Compound; Space group; System; Method; Remark; Result; expt.
In₇P₂As₅; R3m; -; PBEsol0; -; "calculated width of the largest electronic gap close to EF 1.012 eV; calculated HOMO-LUMO gap 1.012 eV"; -
zinc-blende GaAs; F-43m; (110) surface, 10.0 Å film; DFT (PBEsol); -; "average nearest-neighbour interatomic distance 2.450 Å; slab thickness between the outermost nuclei 8.521 Å; shortest interatomic distance 2.432 Å"; -
NbHfCN; P6̄m2; (112̄0) surface plane, 5.6-Å-thick slab; DFT (PBE); doubtful: it includes the strain energy of another functional's geometry; γ_surf 1.60 J m-2; -
Ge2PBr; -; I substituting for Br in a sheet, 1 in 8; HSE06@PBE; doubtful; ionization potential 5.44 eV; -
ZnMgO₂; P4/mmm; In substitutional on Mg (InMg), 1 in every 8 substituted; DFT (PBEsol); -; substitution energy E_sub 4.38 eV; -
FeB₄; Pnnm; -; DFT (PBE); -; "a-axis lattice constant 4.532 Å; lattice parameter b 5.292 Å; lattice parameter c 3.005 Å; ρ 4.566 g/cm3; average nearest-neighbour interatomic distance 1.767 Å; shortest interatomic distance 1.707 Å"; a = 4.579, b = 5.298, c = 2.999 Å (orthorhombic Pnnm, single crystal X-ray diffraction, on the paper's own axes)
SiO₂; P1; Al substitutional on Si (AlSi) (site 3 of 4), 1 in every 16 substituted; HSE06@PBE; -; "calculated width of the largest electronic gap close to EF 6.227 eV; calculated HOMO-LUMO gap 1.096 eV; total spin moment per cell 1 μB; highest spin moment of any atom 0.203 μB"; undoped SiO2 (α-quartz, P3121): band gap = 8.9 eV
PdNiSi4; R-3m; (11-20) surface, 3.9 Å film; DFT (PBEsol); -; "average nearest-neighbour interatomic distance 2.352 Å; slab thickness between the outermost nuclei 2.251 Å; shortest interatomic distance 2.284 Å"; -
Hf3Ti3C2N4; Cm; neutral Hf vacancy (next to 3 C and 3 N), 36-atom cell, from the pure elements; MACE-MPA-0 (machine-learned potential); -; ΔEf 4.74 eV; -
BSb; F4̄3m; C substitutional on B (CB), 1 in every 27 substituted; DFT (PBEsol); -; substitution energy E_sub 2.19 eV; -
Au₅Pt₃Sr₈As₈; Amm2; -; MACE-MPA-0 (machine-learned potential); -; bulk modulus 63 GPa; -
Re₃W₄; I4mm; Ta substitutional on W (TaW) (site 2 of 4), 12.5% Ta substitution; DFT-LDA; -; "a-axis lattice constant 3.121 Å; lattice parameter c 21.89 Å; ⟨dNN⟩ (dopant site, 8-fold coordination) 2.722 Å; change in average atomic volume 0.669 %"; -